| crystal | space group | functional | remark | result | measured |
|---|---|---|---|---|---|
| SrRuO4 | I41/amd | DFT-r2SCAN | - | largest atomic magnetic moment 0.78 Bohr magnetons; magnetic polarization J 0.00 T; energy of the lowest non-ferromagnetic order relative to the ferromagnetic state -19 meV per magnetic atom | - |
| hexagonal Y3Zr3AuBi2 | P-62m | DFT-r2SCAN | the magnetic order is undecided | largest atomic magnetic moment 0.25 Bohr magnetons; magnetic polarization J 0.00 T; magnitude of the spin polarisation P at the Fermi energy 0.00 %; energy of the lowest non-ferromagnetic order relative to the ferromagnetic state -3 meV per magnetic atom | - |
| GdAg7TiV7O8F32 | P1 | DFT-r2SCAN | the magnetic order is undecided | largest atomic magnetic moment 6.85 Bohr magnetons; magnetic polarization J 0.12 T; energy of the lowest non-ferromagnetic order relative to the ferromagnetic state 0.0 meV per magnetic atom | - |
| hexagonal W2AlC | P63/mmc | DFT-r2SCAN | the magnetic order is undecided | largest atomic magnetic moment 0.10 Bohr magnetons; magnetic polarization J 0.13 T; magnitude of the spin polarisation P at the Fermi energy 22 % | - |
| orthorhombic CsTi21AlSn6Bi4 | Amm2 | r2SCAN+rVV10 | - | largest atomic magnetic moment 0.91 Bohr magnetons; magnetic polarization J 0.00 T; magnitude of the spin polarisation P at the Fermi energy 0.00 % | - |
| tetragonal Zr15Ni16Sn14Sb2 | I-42m | DFT-r2SCAN | the magnetic order is undecided | largest atomic magnetic moment 0.06 Bohr magnetons; magnetic polarization J 0.01 T; magnitude of the spin polarisation P at the Fermi energy 14 %; energy of the lowest non-ferromagnetic order relative to the ferromagnetic state 0.0 meV per magnetic atom | - |
| orthorhombic VMn2Ir3Au2 | Pmma | DFT-r2SCAN | the magnetic order is undecided | largest atomic magnetic moment 3.99 Bohr magnetons; magnetic polarization J 0.00 T; magnitude of the spin polarisation P at the Fermi energy 0.00 %; energy of the lowest non-ferromagnetic order relative to the ferromagnetic state -107 meV per magnetic atom | - |
| triclinic Mn13Si2 | P-1 | DFT-r2SCAN | the magnetic order is undecided | largest atomic magnetic moment 3.51 Bohr magnetons; magnetic polarization J 0.00 T; magnitude of the spin polarisation P at the Fermi energy 0.00 % | - |
| monoclinic copper metavanadate (CuV2O6) | C2/c | r2SCAN+U | - | largest atomic magnetic moment 0.66 Bohr magnetons; magnetic polarization J 0.00 T; energy of the lowest non-ferromagnetic order relative to the ferromagnetic state -4 meV per magnetic atom | CuV2O6 (triclinic, P-1): ordered moment = 0.7 μB (for Cu, 0 K, powder neutron diffraction with NMR extrapolation) |
| LTO lanthanum cuprate | - | r2SCAN+U+rVV10 | - | largest atomic magnetic moment 0.60 Bohr magnetons; magnetic polarization J 0.00 T; energy of the lowest non-ferromagnetic order relative to the ferromagnetic state -185 meV per magnetic atom | ordered moment = 0.5 μB (for Cu, approximate) |
| Nb3Co4Be7B | Fm-3m | DFT-r2SCAN | the magnetic order is undecided | largest atomic magnetic moment 0.35 Bohr magnetons; magnetic polarization J 0.00 T; magnitude of the spin polarisation P at the Fermi energy 0.00 %; energy of the lowest non-ferromagnetic order relative to the ferromagnetic state -0.8 meV per magnetic atom | - |
| triclinic Mn2O2(TeO3) | P-1 | r2SCAN+U+rVV10 | - | largest atomic magnetic moment 3.29 Bohr magnetons; magnetic polarization J 0.00 T; energy of the lowest non-ferromagnetic order relative to the ferromagnetic state -8 meV per magnetic atom | - |
| tetragonal KCo2Sb2 | I4/mmm | r2SCAN+rVV10 | - | largest atomic magnetic moment 1.58 Bohr magnetons; magnetic polarization J 0.00 T; magnitude of the spin polarisation P at the Fermi energy 0.00 % | - |
| Gd2GeO5 | P21/c | r2SCAN+rVV10 | the magnetic order is undecided | largest atomic magnetic moment 6.86 Bohr magnetons; magnetic polarization J 0.38 T; energy of the lowest non-ferromagnetic order relative to the ferromagnetic state -2 meV per magnetic atom | - |
| tetragonal ZrFe4P2 | P42/mnm | DFT-r2SCAN | - | largest atomic magnetic moment 2.46 Bohr magnetons; magnetic polarization J 1.22 T; magnitude of the spin polarisation P at the Fermi energy 44 %; energy of the lowest non-ferromagnetic order relative to the ferromagnetic state 36 meV per magnetic atom | - |
| orthorhombic vanadium monoxide (VO) | Pmmn | DFT-r2SCAN | - | largest atomic magnetic moment 2.05 Bohr magnetons; magnetic polarization J 0.00 T; energy of the lowest non-ferromagnetic order relative to the ferromagnetic state -451 meV per magnetic atom | - |
| hexagonal Hf2Fe3Si | P63/mmc | DFT-PBEsol | - | largest atomic magnetic moment 1.49 Bohr magnetons; magnetic polarization J 0.55 T; magnitude of the spin polarisation P at the Fermi energy 1 %; energy of the lowest non-ferromagnetic order relative to the ferromagnetic state 4 meV per magnetic atom | - |
| tetragonal Pd15Se2 | P-4m2 | DFT-r2SCAN | the magnetic order is undecided | largest atomic magnetic moment 0.44 Bohr magnetons; magnetic polarization J 0.15 T; magnitude of the spin polarisation P at the Fermi energy 45 %; energy of the lowest non-ferromagnetic order relative to the ferromagnetic state 0.0 meV per magnetic atom | - |
| hexagonal dimanganese phosphide | - | DFT-r2SCAN | the magnetic order is undecided | largest atomic magnetic moment 3.47 Bohr magnetons; magnetic polarization J 1.29 T; magnitude of the spin polarisation P at the Fermi energy 33 %; energy of the lowest non-ferromagnetic order relative to the ferromagnetic state -26 meV per magnetic atom | ordered moment = 1.68 μB (hexagonal, for Mn, 4.2 K, Mn II site) |
| MgRu30Zn4Si | C2/m | DFT-r2SCAN | the magnetic order is undecided | largest atomic magnetic moment 0.28 Bohr magnetons; magnetic polarization J 0.01 T; magnitude of the spin polarisation P at the Fermi energy 1 %; energy of the lowest non-ferromagnetic order relative to the ferromagnetic state 0.0 meV per magnetic atom | - |
| monoclinic Co19Si8B4 | C2 | DFT-r2SCAN | - | largest atomic magnetic moment 1.11 Bohr magnetons; magnetic polarization J 0.61 T; magnitude of the spin polarisation P at the Fermi energy 5 %; energy of the lowest non-ferromagnetic order relative to the ferromagnetic state 23 meV per magnetic atom | - |
| orthorhombic La2Ni3 | Cmcm | DFT-r2SCAN | the magnetic order is undecided | largest atomic magnetic moment 0.34 Bohr magnetons; magnetic polarization J 0.00 T; magnitude of the spin polarisation P at the Fermi energy 0.00 %; energy of the lowest non-ferromagnetic order relative to the ferromagnetic state -2 meV per magnetic atom | - |
| NiPt2 | P-3m1 | DFT-r2SCAN | - | largest atomic magnetic moment 1.17 Bohr magnetons; magnetic polarization J 0.00 T; magnitude of the spin polarisation P at the Fermi energy 0.00 %; energy of the lowest non-ferromagnetic order relative to the ferromagnetic state -14 meV per magnetic atom | - |
| Li4FeNb3O12 | R3 | DFT-r2SCAN | the magnetic order is undecided | largest atomic magnetic moment 2.19 Bohr magnetons; magnetic polarization J 0.17 T; energy of the lowest non-ferromagnetic order relative to the ferromagnetic state 0.0 meV per magnetic atom | - |